Simulation summary

GaSb [Cmcm] / HSE06 hybrid DFT / theoretical band gap 0.00 eV; vs expt.: GaSb (zincblende, F-43m): band gap 0.81 eV (4 K)
YNiGeSi [Cmcm] / r2SCAN+rVV10 / density of states within about 0.2 eV of the Fermi level 0.339 states/eV per atom
Zr3Ni2Cu [Cmmm] / optB88-vdW / formation energy -0.27 eV per atom
CrHfF6 [I4/mmm] / DFT-LDA / lowest optical phonon at the zone centre (negative if imaginary) -29.84 cm⁻¹
Sc2Se2Te [Immm], +0.5% biaxial strain in the (001) plane / PET-OMat-S (machine-learned potential) / energy relative to the unstrained cell 0.481 meV/atom / mean in-plane stress, positive in tension 0.556 GPa
LaPt2Ge2 [I4/mmm], on the lattice of UPt2Ge2 / r2SCAN-L / density of states within about 0.4 eV of the Fermi level 0.657 states/eV per atom
TiMoSe4 [Cmm2] / HSE06 hybrid DFT (remark: doubtful: it includes the strain energy of another functional's geometry) / formation energy -0.86 eV per atom
alpha-Sr2CrO4 [I4/mmm], spins up-up-down / HSE06 hybrid DFT / magnetic moment 0.10 μB per atom
WRu3 [Imm2] / r2SCAN meta-GGA / volume 14.1 Å³ per atom
Pb2SnI6 [R-3m] / PBE0 / theoretical band gap 3.30 eV
CH7N3O3 [P2_1/c] / HSE06+D3 / theoretical band gap 5.46 eV
rock-salt HgO, external pressure of 4 GPa / AM05 / volume 13.9 Å³ per atom; vs expt.: HgO (Imm2) at ambient pressure: volume 16.13 Å³/atom (diffraction)